Within SCAN, Ba4Ge2N4Br2ICl (space group P1, #1) (remark: doubtful: it includes the strain energy of another functional's geometry) is found to have a formation energy from the elements of -1.3 eV atom⁻¹.
Within BEEF-vdW, InB2N2P (space group P3m1, #156) is found to have a N(E) within ~0.4 eV of EF of 0.050 states/eV per atom.
AgH4WNS4 (space group I-4, #82) was studied in PET-OMAD-S+D3(BJ) (machine-learned potential), where its V/N equals 15 A^3/atom.
Pb3GeO (space group Pm-3m) was studied in MACE-MPA-0 (machine-learned potential) (remark: without LO-TO splitting), where its maximum zone-center phonon frequency (no LO-TO splitting) equals 97 cm-1.
Sr2Zn3Ga4Si (space group P-4m2, #115) was studied in DFT (PBEsol), where its formation energy from the elements equals -0.4 eV atom⁻¹.
Mn6Pd5Ni (space group Immm, #71) was studied in DFT (r2SCAN) (remark: not the ground state), where its total magnetic moment per atom equals 2.3 μB per atom.
Within DFT (PBEsol), Rb2AgAuH6 (space group I4/mmm, #139) (remark: doubtful) is found to have a CBM effective mass of 0.36 mₑ.
CB4Cl6O (space group R3m, #160) (1 GPa) was studied in r2SCAN+D3(BJ) (remark: without LO-TO splitting), where its maximum zone-center phonon frequency (no LO-TO splitting) equals 2203 cm-1.
Within HSE06+D3, C4H7BrClNS2 (space group Cc, #9) (0.5 GPa) is found to have a calculated lowest direct band-gap energy E_dir of 3.594 eV.
Mn3Pt4In (space group I4/mmm, #139) was studied in MACE-MPA-0 (machine-learned potential) (remark: not the ground state), where its lowest ω_opt(Γ) (< 0 if imaginary) equals 75.61 cm-1.
hcp elemental ruthenium (space group P63/mmc, #194) (-0.8% equibiaxial strain in (0001)) was studied in GFN1-xTB (tight binding), where its lowest ω_opt(Γ) (< 0 if imaginary) equals 158.6 cm-1.
Cu2ZrTe3 (space group P21/m, #11) was studied in vdW-DF3-opt2, where its formation energy from the elements equals -0.5 eV atom⁻¹.
Sc2ZrPd (space group P4/mmm, #123) was studied in DFT (r2SCAN), where its second-order elastic constant C13 equals 67.00 GPa, its second-order elastic constant C33 equals 106.1 GPa, its second-order elastic constant C44 equals 46.88 GPa, its Poisson's ratio (Voigt–Reuss–Hill average) equals 0.305, its polycrystalline longitudinal sound velocity equals 4.952 km/s and its polycrystalline transverse sound velocity equals 2.622 km/s.
ScSi2 (scandium disilicide) (space group Cmcm, #63) was studied in DFT (PBEsol), where its N(E) within ~0.2 eV of EF equals 0.363 states/eV per atom, its arithmetic mean of the Voigt and Reuss shear moduli equals 81.56 GPa, its Hill-averaged Young's modulus equals 192.6 GPa, its Poisson's ratio (Voigt–Reuss–Hill average) equals 0.181, its polycrystalline longitudinal sound velocity equals 7.787 km/s and its polycrystalline transverse sound velocity equals 4.862 km/s.
DyIrAl2 (space group Cmcm, #63) was studied in hybrid DFT (HSE06) (remark: not the ground state), where its calculated electronic band gap equals 0.0 eV.
Within PET-OMAD-S (machine-learned potential), Sr2Ir (space group I4/mcm, #140) is found to have an arithmetic mean of the Voigt and Reuss shear moduli of 24.36 GPa, a Hill-averaged Young's modulus of 61.58 GPa, a relative energy E_rel (reference: Fm-3m structure) of -42.19 meV per atom, a Poisson's ratio (Voigt–Reuss–Hill average) of 0.264, a polycrystalline longitudinal sound velocity of 3.264 km/s and a polycrystalline transverse sound velocity of 1.848 km/s.
Within DFT (LDA), FeCo2Ni (space group I-4m2, #119) is found to have a magnetocrystalline anisotropy energy density (positive for an easy axis) of 0.598 MJ/m³, a local orbital moment on the most magnetic species of 0.054 μB, a Poisson's ratio (Voigt–Reuss–Hill average) of 0.293, a polycrystalline longitudinal sound velocity of 6.528 km/s, a polycrystalline transverse sound velocity of 3.534 km/s and a Debye temperature ΘD from the average sound velocity of 541.5 K.
CoAu5 (space group C2/m, #12) was studied in DFT (LDA), where its N(E) within ~0.2 eV of EF equals 0.916 states/eV per atom, its spin polarisation near the Fermi level equals -69.51 % and its maximum atom-resolved spin moment equals 1.743 μB.
Within MS-B86bl, HgZn3STe3 (space group R3m) (-0.75% biaxial strain in the (0001) plane) is found to have a V/N of 28 A^3/atom.
Within DFT (PBEsol), SrC2 (space group P-1) (started as P-1 (form 1)) is found to have a calculated electronic band gap of 1.6 eV.
Within rVV10, Fe2Ga2Te5 (space group P-3m1, #164) (remark: not the ground state; doubtful: the run may have ended in a false, metastable or unconverged electronic or spin state) is found to have a calculated electronic band gap of 0.0 eV.
Mo4CuGeC2 (space group P-6m2, #187) was studied in HSE12s, where its calculated electronic band gap equals 0.0 eV.
Within GW (G0W0@r2SCAN), AlHfTaO6 (space group P42nm) is found to have a calculated lowest direct band-gap energy E_dir of 4.625 eV.
Within PET-MAD-S 1.6 (machine-learned potential), Y4Li4Se3STe4 (space group Pm, #6) is found to have a formation energy from the elements of -1.7 eV atom⁻¹.
P4S9 (tetraphosphorus nonasulfide) (space group P21/c, #14) was studied in r2SCAN+D3(BJ), where its unit cell dimension a equals 8.524 Å, its unit cell dimension b equals 12.66 Å, its length of lattice vector c equals 13.10 Å, its D_calc equals 2.115 g/cc, its nearest-neighbor distance averaged over all atoms equals 2.015 Å and its angle between the a and c axes of the conventional cell equals 113.6 degrees. In experiments on it, b = 12.637, c = 13.166 Å (X-ray diffraction, on the paper's own axes). In experiments on P4S9 (phase not stated), the density is 2.08 g/cm³.
Within hybrid DFT (HSE06), CaMnF6 (space group R-3) (remark: doubtful: it relaxed to a cell whose proportions differ from the given one's by over 8%) is found to have a calculated electronic band gap of 5.5 eV.
Within SevenNet-l3i5 (machine-learned potential), Ta4TiAl3 (space group Fmmm) is found to have an incompressibility of 161 GPa.
Y4FeZn3 (space group P4/mmm, #123) was studied in HSEsol (remark: doubtful: the cell isn't fully relaxed), where its calculated electronic band gap equals 0.0 eV.
Hf3TaSn2 (space group P-3m1) was studied in DFT (r2SCAN), where its formation energy from the elements equals -0.2 eV atom⁻¹.
InGaAl4Se6 (space group Cm) (+3.38% shear strain between [010] and [001]) was studied in DSH, where its calculated lowest direct band-gap energy E_dir equals 2.906 eV.
orthorhombic zinc silicon nitride (space group Pna21, #33) (applied [001]–[100] shear of +4.5%) was studied in hybrid DFT (HSE06), where its CBM effective mass equals 0.35 mₑ.
ZrIr6Al (space group P4/mmm) (-1% uniaxial strain along [001]) was studied in BLYP, where its N(E) within ~0.2 eV of EF equals 0.834 states/eV per atom.